DFT results

- Ga2Al2P3Sb (P3m1): r2SCAN meta-GGA (remark: without LO-TO splitting) highest phonon wavenumber at q = 0 (without LO–TO splitting) 437 cm^-1
- Ti3Mo (Amm2): WC (remark: doubtful: it includes the strain energy of another functional's geometry) formation energy 0.0 eV/atom
- SrPbO3 (C2/m): MACE-MPA-0+D3(BJ) (machine-learned potential) cell volume per atom 17 Å3/atom [experimental value: SrPbO3 (Pnma): volume 14.54 Å³/atom (diffraction)]
- CoRh4Al5 (P4/m): DFT (PBEsol) electrical resistivity at 300 K 6 μΩ-cm
- γ′-Co4N, -1% uniaxial strain along [111]: DFT (PBEsol) lowest optical phonon frequency at Γ (imaginary shown as negative) 106.3 cm^-1
- MoNiGa (I4mm): r2SCAN meta-GGA formation energy -0.1 eV/atom
- Ba2C3 (Pnnm): MACE-MPA-0+D3(BJ) (machine-learned potential) (remark: doubtful: it relaxed to a cell whose proportions differ from the given one's by over 8%) B_0 48 GPa
- InGaScP3 (P63mc): r²SCAN+rVV10 cell volume per atom 24 Å3/atom
- Nb3VS10 (Pm): rVV10 formation energy -0.8 eV/atom
- Sr2Li2CoO2S2 (I4/mmm), +1.5% uniaxial strain along [001], other dimensions held: DFT-LDA magnetization M 0.2 μB/atom
- Pb2Sn2Se2STe (Pmmm): DFT-LDA formation energy -0.4 eV/atom
- Cd2HfO4 (C2/m): HSE06 hybrid DFT cell volume per atom 14 Å3/atom
- LiCu2SbS4 (I-42m): BLYP cell volume per atom 22 Å3/atom
- La2Si2Te (R-3m): DFT (PBEsol) formation energy -1.1 eV/atom
- KAgC2 (P4/mmm), -2.25% biaxial strain in the (110) plane: HISS cell volume per atom 23 Å3/atom
- InGa3Te2S2 (P3m1), +3.38% shear strain between [1-100] and [11-20]: r²SCAN+D3(BJ) mean nearest-neighbour (NN) spacing 2.502 angstrom, minimum first-shell distance around In 2.607 angstrom, largest In–ligand distance in the first coordination shell 2.761 angstrom
- ZnMnF6 (R-3): MACE-MPA-0 (machine-learned potential) lowest optical phonon frequency at Γ (imaginary shown as negative) 103.2 cm^-1
- AgAlTe2 (P-4m2): M06-2X theoretical electronic band gap 3.6 eV [experimental value: AgAlTe2 (chalcopyrite, I-42d): band gap 2.27 eV (direct)]
- Cu3TaS2Te2 (Cmm2): DFT-LDA hole effective mass (harmonic mean over directions) 0.473 m0
- Ru3Al5 (P2/m): DFT (PBEsol) lowest optical phonon frequency at Γ (imaginary shown as negative) 63.83 cm^-1, λ 0.394, electronic MFP λ_e (T = 300 K) 5.418 nm
- Sc4Se3SCl4 (Fmm2), +1% biaxial strain in the (001) plane: rVV10 (remark: without LO-TO splitting) highest phonon wavenumber at q = 0 (without LO–TO splitting) 307 cm^-1
- SrMgCu2Zn2 (P-3m1): r²SCAN+SOC D(E) averaged from about 0.2 eV below to about 0.2 eV above E_F 0.422 states/eV per atom
- Cd4SSe2Te (Cmmm): DFT (PBEsol) (remark: doubtful) volumetric mass density 6.998 g/cm³
- Li5Se (P-62m): DFT (PBEsol) D(E) averaged from about 0.2 eV below to about 0.2 eV above E_F 0.373 states/eV per atom, stiffness matrix element C11 16.23 GPa, stiffness matrix element C12 26.32 GPa, stiffness matrix element C13 15.17 GPa, stiffness matrix element C33 48.12 GPa, stiffness matrix element C44 25.53 GPa